Calculated properties

vdW-DF-cx run on MoSSe [P-6m2], Nb substituting for Mo (Nb_Mo) (next to 6 S), 1 out of 8 finished: theoretical maximum bandgap in the neighbourhood of the Fermi energy = 0.601 eV, theoretical highest occupied to lowest unoccupied eigenvalue gap = 0.000 eV [measured: MoSSe (P3m1): optical gap = 1.68 eV (film, 1 layer, photoluminescence)]
LDA run on Al₅PSbAs₃ [P1], neutral Al monovacancy (V_Al) (next to 2 As and 2 Sb), supercell of 30 atoms finished: theoretical maximum bandgap in the neighbourhood of the Fermi energy = 0.216 eV, theoretical highest occupied to lowest unoccupied eigenvalue gap = 0.000 eV
PBEsol run on diamond cubic Si [Fd-3m], Ge substituting for Si, 1 in 32 finished: theoretical maximum bandgap in the neighbourhood of the Fermi energy = 0.458 eV, theoretical highest occupied to lowest unoccupied eigenvalue gap = 0.458 eV [measured: undoped Si (Fd-3m): band gap = 1.11 eV (300 K)]
HSE06@PBE run on Ga2AlN3 [I-4m2] finished: theoretical maximum bandgap in the neighbourhood of the Fermi energy = 3.766 eV, theoretical highest occupied to lowest unoccupied eigenvalue gap = 3.766 eV [measured: Ga2AlN3 (alloy, P63mc): band gap = 4.09 eV (film, photoluminescence peak)]
PBEsol run on GeSiO₄ [Cmmm], N substituting for O (N_O) (next to 1 Ge and 2 Si), doped with 25% nitrogen and biaxially strained by +2% in the (001) plane (tetragonal {001}) finished: theoretical maximum bandgap in the neighbourhood of the Fermi energy = 1.149 eV, theoretical highest occupied to lowest unoccupied eigenvalue gap = 0.024 eV
PBE+rVV10L run on GeSi₂ [P-3m1], Sb substituting for Ge (Sb_Ge), 1 out of 8 finished: theoretical maximum bandgap in the neighbourhood of the Fermi energy = 0.369 eV, theoretical highest occupied to lowest unoccupied eigenvalue gap = 0.000 eV
PBE run on SiCO₄ [P2] finished: theoretical maximum bandgap in the neighbourhood of the Fermi energy = 6.905 eV, theoretical highest occupied to lowest unoccupied eigenvalue gap = 6.905 eV
LAK run on BiSb₃S₃Te₃, ultrathin sheet finished: theoretical maximum bandgap in the neighbourhood of the Fermi energy = 1.036 eV, theoretical highest occupied to lowest unoccupied eigenvalue gap = 1.036 eV
HSE03 run on BiSb₃Se₆, neutral Se monovacancy (V_Se) (site 1 of 6) in a sheet, supercell of 20 atoms finished: theoretical maximum bandgap in the neighbourhood of the Fermi energy = 0.518 eV, theoretical highest occupied to lowest unoccupied eigenvalue gap = 0.518 eV
HSE06 run on GeSi₅N₈ [I-4], Ce substituting for Si (Ce_Si) (site 1 of 2), 1 out of 10 finished: theoretical maximum bandgap in the neighbourhood of the Fermi energy = 2.591 eV, theoretical highest occupied to lowest unoccupied eigenvalue gap = 2.591 eV
HSE06@PBE run on GeSiN₂O [Cm], neutral Ge monovacancy (V_Ge), biaxial ε∥ = -2.25%, (100) plane in the ordered lattice's basis, cell size 30 atoms finished: theoretical maximum bandgap in the neighbourhood of the Fermi energy = 2.285 eV, theoretical highest occupied to lowest unoccupied eigenvalue gap = 1.690 eV, total spin moment ms of the cell = 4 μB, maximum local spin moment = 0.355 μB
PBE run on CdHgBe3Se5 [Imm2], neutral Se-on-Hg antisite, 50-atom cell finished: theoretical maximum bandgap in the neighbourhood of the Fermi energy = 1.037 eV, theoretical highest occupied to lowest unoccupied eigenvalue gap = 1.037 eV